DFT results

Crystal; Space group; measured; Functional; Result
rhombohedral MnNiS2; R-3m; -; r²SCAN; energy of formation -0.58 eV/atom
δ-gallium selenide; -; volume 24.41 Å³/atom (diffraction); HSE06+D3; volume 23.7 Å³/atom
orthorhombic MoCaO3; Imma; -; r²SCAN; net moment 0.00 μB/atom
PON; I212121; -; AFQMC on cohesion (with the RPA's size correction); "cohesive energy by AFQMC 4.94 eV per atom; share of the cohesive energy that comes from correlation 46 %"
tetragonal SnIF; P4/nmm; -; HSE06; calculated least direct gap 2.22 eV
tetragonal copper gallium diselenide; P-4m2; CuGaSe2 (chalcopyrite, I-42d): band gap 1.68 eV (300 K), density 5.56 g/cm³; HSE06; "calculated least direct gap 0.95 eV; density 5.47 g/cm³; energy above competing phases 13 meV/atom"
monoclinic chromium trioxide; Cm; CrO3 (Ama2): optical gap 2.0 eV (crystalline); HSE06; calculated band gap 2.20 eV
monoclinic Li2VPO4F2; Pc; -; r2SCAN+U; energy of formation -2.79 eV/atom
LaGaGe; P3m1; -; r²SCAN; energy of formation -0.86 eV/atom
orthorhombic silver nitrate; Ama2; AgNO3 (Pbca): density 4.4 g/cm³ (298 K); r²SCAN; "density 4.27 g/cm³; energy above competing phases 23 meV/atom; cohesive energy 3.51 eV/atom"
MnH2P2O5; C2; -; r2SCAN+U; "largest atomic moment 4.08 μB; magnetisation 0.00 T; lead of parallel spins over the best other order -2 meV per magnetic atom"
cubic AuLu3N; Pm-3m; -; PBE; "density 12.31 g/cm³; energy above competing phases 105 meV/atom; cohesive energy 5.16 eV/atom; states at Fermi level 1.06 per eV per atom"